[DFT (PBEsol)] Zr6RuSb2 [P-62m]: phonon-limited resistivity at 300 K = 98.1 μΩ cm
[r2SCAN+rVV10] CsKI2F4 [C2/c]: density = 4.11 g/cm³, energy above competing phases = 23 meV/atom, cohesive energy = 3.05 eV/atom
[HSE06 hybrid DFT] SrTe [F-43m]: computed least direct gap = 3.68 eV, density = 3.46 g/cm³; vs measured: SrTe (Fm-3m): smallest direct gap = 3.6 eV (optical spectroscopy); SrTe (rock-salt, Fm-3m): density = 4.83 g/cm³
[PBE+D3] SbOF [R3]: volume = 19.8 Å³/atom; vs measured: SbOF (Pnma): volume = 16.62 Å³/atom (diffraction)
[r2SCAN meta-GGA] SrCu2Si [R-3m]: phonon-limited resistivity at 300 K = 14.0 μΩ cm
[r2SCAN meta-GGA] Sc2NiAs [Amm2]: density = 5.25 g/cm³, energy above competing phases = 38 meV/atom, states at Fermi level = 0.44 per eV per atom
[r2SCAN+rVV10] SrI2 [Pnnm]: density = 4.10 g/cm³, energy above competing phases = 31 meV/atom, cohesive energy = 3.53 eV/atom; vs measured: SrI2 (Pbca): density = 4.55 g/cm³, cohesive energy = 3.23 eV per atom (heats of formation)
[r2SCAN+rVV10] KBa2Cu3P3 [P-6m2]: net moment = 0.00 μB/atom
[r2SCAN meta-GGA] MgPdAs [F-43m]: least plasma energy over polarisations = 5.93 eV, share of sunlight that a flat surface absorbs = 40 %, plasmonic quality −ε1/ε2 at 633 nm = 1.47, reflectance at 633 nm = 62 %, transmittance of daylight through a film 10 nm thick = 78 %, contrast of the reflectance between polarisations at 633 nm = 0 points
[the Bethe-Salpeter equation (on r2SCAN's bands)] Ga2ZrCl6 [R-3]: binding energy of the lowest singlet exciton by the Bethe-Salpeter equation = 0.835 eV, height of the first bright exciton above the lowest singlet = 0.000 meV, total oscillator strength of the first bright exciton = 1.76 per nm³, height of the lowest singlet exciton above the lowest triplet = 154.7 meV
[r2SCAN meta-GGA] K2Au [Fm-3m]: largest atomic moment = 0.07 μB, magnetisation = 0.06 T, size of the spin polarisation at Fermi level = 29 %, lead of parallel spins over the best other order = 27 meV per magnetic atom
[r2SCAN meta-GGA] LiTlO2 [Pnma]: volume = 12.3 Å³/atom
[r2SCAN meta-GGA] Li2CaCd [Fm-3m]: volume = 22.8 Å³/atom
[r2SCAN meta-GGA] 2H-CuScO2 [P63/mmc]: hole mass in the heaviest direction = 11.01 mₑ, holes' distance to the next band at their edge = 0.00 eV, electrons' least distance to the next band, among the states near their edge = 0.38 eV, holes' least distance to the next band, among the states near their edge = 0.00 eV, mean mass of the heavier carrier = 3.23 mₑ, ratio of the heavier carrier's mean mass to the lighter one's = 2.78
[HSE06 hybrid DFT] hexagonal InGaO3 [P63/mmc]: computed least direct gap = 3.51 eV; vs measured: InGaO3 (β-Ga2O3 type, C2/m): band gap = 3.3 eV (approximate)
[at 0 K, r2SCAN] PbZrO3 [R3c]: largest clamped Pockels coefficient r = 14.16 pm/V, largest clamped n³r = 175.9 pm/V, clamped n³r over the permittivity along the field in the best direction = 4.71 pm/V